Computed values

monoclinic TlGaSe2 (space group C2/c); vdW-DF3-opt2 (remark: it relaxed far from the starting structure); lattice parameter a: 10.805 Å; b-axis lattice constant: 10.816 Å; c lattice constant: 15.705 Å; angle between the a and c axes: 102.23 ° [lab value: a = 10.772, b = 10.771, c = 15.636 Å (monoclinic layered, literature crystal structure, on the paper's own axes)]